Simulation summary

According to hybrid DFT (HSE06), HfTa [Pm-3m] (-2.25% biaxial strain in the (001) plane) (remark: without LO-TO splitting) has a highest zone-center phonon frequency of 134 cm-1.
At the PET-MAD-S 1.6+D3(BJ) (machine-learned potential) level, CO2 (carbon dioxide) [Pbcn] (-1.5% biaxial strain in the (100) plane) (remark: without LO-TO splitting) shows a highest zone-center phonon frequency of 2323 cm-1. Measurements on CO2 (alpha-CO2 (cubic), Pa-3) find a highest zone-centre phonon of 2344 cm⁻¹ (film, 65 K, infrared transmission spectroscopy).
According to MACE-MPA-0 (machine-learned potential), Tl2IrBr5 [P4/mmm] (remark: without LO-TO splitting) has a highest zone-center phonon frequency of 206 cm-1.
At the SevenNet-l3i5 (machine-learned potential) level, Mn2IrNi3Ga2 [P-4m2] (remark: without LO-TO splitting) shows a highest zone-center phonon frequency of 238 cm-1.
At the DFT (PBEsol) level, HgZnSTe [R3m] (remark: without LO-TO splitting) shows a highest zone-center phonon frequency of 291 cm-1.
According to MACE-MPA-0 (machine-learned potential), Y4AuHg [P4/mmm] (remark: without LO-TO splitting) has a highest zone-center phonon frequency of 112 cm-1.
According to PET-OMat-S+D3(BJ) (machine-learned potential), P4SO6 [P21/c] (at 2 GPa) (remark: without LO-TO splitting) has a highest zone-center phonon frequency of 919 cm-1.
At the PET-OMAD-S (machine-learned potential) level, B4P2NSb [P3m1] (remark: without LO-TO splitting) shows a highest zone-center phonon frequency of 969 cm-1.
According to DFT (PBEsol), Sc2Rh4SnGe [P4/nmm] (remark: without LO-TO splitting) has a highest zone-center phonon frequency of 296 cm-1.
According to DFT (PBEsol), Pb2AlNbO6 [Fm-3m] (remark: without LO-TO splitting) has a highest zone-center phonon frequency of 806 cm-1.
According to rVV10, SnPt2S3Se3 [P3m1] (remark: without LO-TO splitting) has a highest zone-center phonon frequency of 300 cm-1.
According to hybrid DFT (HSE06), Sr3Ta2TiO9 [P-3m1] (remark: without LO-TO splitting) has a highest zone-center phonon frequency of 763 cm-1.
According to MACE-MPA-0 (machine-learned potential), Re3PtS4Te4 [R3m] (remark: without LO-TO splitting) has a highest zone-center phonon frequency of 398 cm-1.
According to PET-MAD-S 1.6 (machine-learned potential), V4GaSi [P4/mmm] (remark: without LO-TO splitting) has a highest zone-center phonon frequency of 377 cm-1.
According to PET-OMat-S+D3(BJ) (machine-learned potential), C2H12Ga2N2 [P21/c] (at 2 GPa) (remark: without LO-TO splitting) has a highest zone-center phonon frequency of 3310 cm-1.
At the DFT (r2SCAN) level, Ni4Ag3 [I4/mmm] (remark: without LO-TO splitting) shows a highest zone-center phonon frequency of 260 cm-1.
At the PET-MAD-S 1.6 (machine-learned potential) level, RaSr2PdO5 [Immm] (remark: without LO-TO splitting) shows a highest zone-center phonon frequency of 604 cm-1.
According to MACE-MPA-0+D3(BJ) (machine-learned potential), C28H18N2O2 [P21/c] (remark: doubtful: it relaxed to a cell whose proportions differ from the given one's by over 8%; without LO-TO splitting) has a highest zone-center phonon frequency of 3353 cm-1. In experiments on C28H18N2O2 (P21/c), the highest zone-centre phonon is 3376 cm⁻¹ (powder, infrared absorption in KBr).
At the hybrid DFT (HSE06) level, rock-salt yttrium(III) nitride (+1.6% biaxial strain in the (110) plane, other dimensions held) (remark: without LO-TO splitting) shows a highest zone-center phonon frequency of 199 cm-1.
According to DFT (PBEsol), β-cristobalite-type germanium(IV) oxide [I-42d] (remark: without LO-TO splitting) has a highest zone-center phonon frequency of 895 cm-1. As measured, GeO2 (rutile-type, P42/mnm) has a highest zone-centre phonon of 873 cm⁻¹ (300 K, micro-Raman spectroscopy).
According to PET-MAD-S 1.6 (machine-learned potential), Ba2IrCuCd4 [Amm2] (remark: without LO-TO splitting) has a highest zone-center phonon frequency of 136 cm-1.
According to PET-MAD-S 1.6 (machine-learned potential), Mg6S2Se3Te [Pm] (remark: without LO-TO splitting) has a highest zone-center phonon frequency of 351 cm-1.
According to PET-MAD-S 1.6 (machine-learned potential), HfNbGaC [Pm] (remark: without LO-TO splitting) has a highest zone-center phonon frequency of 618 cm-1.
According to PET-OMAD-S (machine-learned potential), K3VTe4 [I-43m] (remark: without LO-TO splitting) has a highest zone-center phonon frequency of 300 cm-1.
According to SevenNet-l3i5 (machine-learned potential), Nb2MoCrN4 [P-6m2] (remark: without LO-TO splitting) has a highest zone-center phonon frequency of 630 cm-1.
At the PET-OMAD-S (machine-learned potential) level, RbNa2Li3P2 [R-3m] (remark: without LO-TO splitting) shows a highest zone-center phonon frequency of 594 cm-1.
According to PET-OMAD-S (machine-learned potential), ordered Hg0.4Zn0.6S [R3m] (remark: without LO-TO splitting) has a highest zone-center phonon frequency of 335 cm-1.
According to DFT (PBEsol), Co2NiPd [P21/m] (remark: without LO-TO splitting) has a highest zone-center phonon frequency of 281 cm-1.
According to SevenNet-0 (machine-learned potential), Co2FeB2 [P4/mbm] (remark: without LO-TO splitting) has a highest zone-center phonon frequency of 722 cm-1.
According to SevenNet-l3i5 (machine-learned potential), ordered Sn0.5Ge0.5S [P4/mmm] (remark: without LO-TO splitting) has a highest zone-center phonon frequency of 133 cm-1.
At the optPBE-vdW level, Cr2CoGe [P4/mmm] (remark: without LO-TO splitting) shows a highest zone-center phonon frequency of 289 cm-1.
At the PET-OMat-S (machine-learned potential) level, MnCoFe2Ni2 [P2/m] (remark: without LO-TO splitting) shows a highest zone-center phonon frequency of 289 cm-1.